formula; space group; case; expt.; functional; theoretical smallest direct gap [eV]
AlN; F-43m; -1.5% biaxial strain in the (001) plane; AlN (F-43m): smallest direct gap 5.93 eV (film, spectroscopic ellipsometry); DSH; 6.335
tetragonal TlF; P4/nmm, No. 129; under 2 GPa pressure; -; DD-PBE0+SOC; 3.910
orthorhombic Ga3AlPAs3; Pmm2, No. 25; -0.75% uniaxial deformation along [010]; -; vdW-DF3-opt1; 0.830
rhombohedral ScBiO3; R-3, No. 148; -; -; DFT-HSE06; 3.420